Computed values

PtN₂ (platinum dinitride) in Pa3̄ / r2SCAN / volume 9.3 Å³ per atom
Br6 Cs1 Li1 Rb1 Rh1 in P3m1, +3% isotropic strain within the (112̄0) plane / r2SCAN / lowest optical phonon at the zone centre (negative if imaginary) 31.40 cm⁻¹ / mean electronic relative permittivity 3.274 / long-wavelength refractive index (mean over directions) 1.810
Ge10 Pb1 Sn1 in Cm / SOGGA / formation energy 0.10 eV per atom
Ag1 Cu1 in P6̄m2 / HSE06 / elastic Debye temperature 252.5 K
Cs2PdS2 in Immm / PBEsol / lowest optical phonon at the zone centre (negative if imaginary) 46.68 cm⁻¹ / mean electronic relative permittivity 6.166 / long-wavelength refractive index (mean over directions) 2.483
Br1 Cl2 P1 in P1, with the lattice vectors of AsCl₂Br / evGW0@r²SCAN / computed band gap 4.85 eV
Al1 Rh1 W1 in P3₁12 / r2SCAN / density 11.91 g/cm³ / mean distance to the nearest neighbour 2.684 Å / lattice constant a 4.764 Å / lattice constant c 6.675 Å / mean distance from the Rh site to its 12 nearest neighbours 2.740 Å
B2 Co1 La1 Ru1 in I4̄m2 / PBEsol (remark: without LO-TO splitting) / highest zone-center phonon frequency 654 cm⁻¹
Ga₂Se₃ (digallium triselenide) in I4₁md, (001) biaxial strain, ε_∥ = +2.4%, ε_⊥ = 0 / r2SCAN / lowest optical phonon at the zone centre (negative if imaginary) 45.90 cm⁻¹ / mean electronic relative permittivity 5.330 / long-wavelength refractive index (mean over directions) 2.309 / birefringence (extraordinary less ordinary index) -0.088 [lab value: unstrained Ga2Se3 (F-43m): refractive index = 2.7 (Wemple-DiDomenico fit to the index from reflectance below the gap); unstrained Ga2Se3 (phase not stated): electronic permittivity = 8.9]
KAg2AsCl6 in R-3 / HSE06 / computed smallest direct gap 4.370 eV
Ge3 Pt2 Si3 Sr2 in C2 / PBEsol / formation energy -0.70 eV per atom
Ag1 Au1 Cl6 in P312 / HSE06 / computed smallest direct gap 0.933 eV
Mo1 Ta2 Zn1 in P4/mmm / HSE06 / density of states within about 0.2 eV of the Fermi level 0.251 states/eV per atom
SrZrO₃ (strontium zirconium oxide) in R3̄ / HSE06+BSE / binding energy of the lowest direct exciton 0.913 eV / energy of the lowest bright exciton 5.473 eV / refractive index at 589 nm with excitons 2.039
Ag2 Nb3 in I4/mmm / HSE06 / volume 17.6 Å³ per atom
Ag1 La3 Y2 in P4/mmm / SevenNet-0 (machine-learned potential) / shear modulus (Hill average) 5.19 GPa / Young's modulus (Hill average) 14.88 GPa / elastic constant C11 44.92 GPa / elastic constant C12 35.61 GPa / elastic constant C13 30.80 GPa / elastic constant C33 48.05 GPa
Cu1 Mg1 P1 in P6₃mc / SevenNet-l3i5 (machine-learned potential) / bulk modulus 89 GPa
Hf1 N1 Zr2 in P6₃/mmc / r²SCAN+D3(BJ)-ATM / formation energy -1.00 eV per atom
ZnZrNi2 in P4/mmm / HSE06 / computed band gap 0.00 eV
NiAs-type AuSn, +0.5% [112̄0] uniaxial strain / HSE06 (remark: doubtful: differences from other cells or methods may come from unequal k-meshes, smearings or other settings) / energy relative to the unstrained cell 0.138 meV/atom / uniaxial stress, positive in tension 0.394 GPa
Ag2 Cd1 Ge1 Se2 Te2 in C2, +1% [010] uniaxial strain / LDA (remark: without LO-TO splitting) / highest zone-center phonon frequency 251 cm⁻¹
Li2 Nb2 S1 Se3 in P3m1, -1.5% [112̄0] uniaxial strain / HSE06 / computed smallest direct gap 1.588 eV / energy relative to the unstrained cell 2.032 meV/atom / uniaxial stress, positive in tension -2.545 GPa
Cs1 I5 Rb4 in Immm / r2SCAN / volume 52.4 Å³ per atom
beta-molybdenum digermanide in I4/mmm, -2.4% [100] uniaxial strain / PET-MAD-S 1.6 (machine-learned potential) / volume 14.8 Å³ per atom [lab value: unstrained MoGe2 (Pnma): volume = 15.65 Å³/atom (diffraction)]